We ran r2SCAN on Heusler DyPd2Pb and found that its V/N is 19.9 Å3/atom.
When NaAlS2 in #166 is calculated with r2SCAN, the V/N is 17.9 Å3/atom.
When InGaO3 in #161 is calculated with r2SCAN, the V/N is 11.0 Å3/atom. When InGaO3 (P63/mmc) is measured, the volume is 11.42 Å³/atom (diffraction).
When AcTc4Sn2 in Cmmm is calculated with r2SCAN, the V/N is 20.8 Å3/atom.
We ran r2SCAN+rVV10 on InNbCl6 in P312 and found that its V/N is 27.9 Å3/atom.
When LiAgNb2O6 in #148 is calculated with r2SCAN+rVV10, the V/N is 12.2 Å3/atom.
When half-Heusler YNiSb is calculated with r2SCAN, the V/N is 21.1 Å3/atom. As measured, it has a volume of 20.96 Å³/atom (diffraction).
When CsAlTe2 in #15 is calculated with r2SCAN+rVV10, the V/N is 40.0 Å3/atom.
We ran r2SCAN on YIr3GaSi in #74 and found that its V/N is 16.6 Å3/atom.
We ran r2SCAN on barium zincate (BaZnO2) in #63 and found that its V/N is 18.5 Å3/atom. Measurements on BaZnO2 (P3121) find a volume of 16.84 Å³/atom (diffraction).
We ran r2SCAN+rVV10 on lead iodide (PbI2) in #62 and found that its V/N is 43.3 Å3/atom. Experimentally, PbI2 (R-3m) has a volume of 41.84 Å³/atom (diffraction).
We ran r2SCAN on WMoSe4 in #51 and found that its V/N is 21.8 Å3/atom.